First-principles data

We ran DFT (r2SCAN) on trigonal Li$_{2}$BaO$_{2}$ (P$\bar{3}$m1) and found that its theoretical least direct gap is 3.77 eV. When tetragonal Li$_{5}$AuO$_{4}$ (I$\bar{4}$) is calculated with r2SCANh, the theoretical least direct gap is 3.77 eV and the density is 5.14 g/cm³. We ran DFT (PBE) on triclinic LiCuMn$_{2}$O$_{8}$(O$_{2}$) (P1) and found that its theoretical least direct gap is 0.74 eV. When triclinic PbC$_{6}$ClF (P1) is calculated with DFT (r2SCAN), the theoretical least direct gap is 0.22 eV. When trigonal SrAc$_{2}$ThO$_{6}$ (P$\bar{3}$m1) is calculated with DFT (r2SCAN), the theoretical least direct gap is 4.34 eV. We ran hybrid DFT (HSE06) on cubic ordered Cd$_{0.25}$Zn$_{0.75}$S (P$\bar{4}$3m) and found that its theoretical least direct gap is 2.99 eV. Experiment gives Cd0.25Zn0.75S (alloy, P63mc) a band gap of 3.2 eV (film, optical absorption). We ran hybrid DFT (HSE06) on HfZrI6 (Pmn21) and found that its theoretical least direct gap is 0.92 eV. We ran hybrid DFT (HSE06) on cubic Th$_{3}$Ni$_{3}$Sb$_{4}$ (I$\bar{4}$3d) and found that its theoretical least direct gap is 1.21 eV.